Calculated properties

| Crystal | Symmetry | Case | Method | Average volume per atom [Å³/atom] | measured |
|---|---|---|---|---|---|
| Ca₂ScVO₆ | I4/m | biaxially strained by +1% in the (001) plane | LDA | 11.1 | - |
| MgGe₂O₅ | P-1 | - | r2SCAN | 10.1 | - |
| LaTi₂Ga₂Sb | P4mm | external pressure of 2 GPa | MACE-MPA-0 (machine-learned potential) | 21.6 | - |
| La2GaAlO6 | P4/mmm | - | PET-OMat-S (machine-learned potential) | 11.5 | - |
| Ba₄Zr₂SnPbO₁₂ | I4/mmm | - | PBEsol | 14.7 | - |
| IrNiRuSi₆ | Imm2 | - | PET-OMat-S (machine-learned potential) | 14.8 | - |
| PdAu₃ | I4/mmm | - | PBEsol | 16.3 | - |
| zinc blende AlP | - | - | LAK | 20.8 | - |
| Si6Ge3CSn2 | Cm | - | GFN1-xTB (tight binding) | 21.6 | - |
| In₃Sn | I4/mmm | - | r2SCAN | 26.7 | - |
| SnZr₅N₈ | F-43m | - | PBE | 13.7 | - |
| NbNi₃ | Pmmn | - | LDA | 11.6 | volume = 12.32 Å³/atom (diffraction) |
| ordered KCl₀.₅Br₀.₅ | R-3m | - | r2SCAN | 33.5 | - |
| ordered Mg₀.₂Hg₀.₈Se | I-4m2 | - | PBEsol | 28.4 | - |
| KCO2 | Pbam | - | revPBE | 15.9 | volume = 14.35 Å³/atom (diffraction) |
| Sr2Hg2CTe | P-6 | at 1.5 GPa | PBE | 26.3 | - |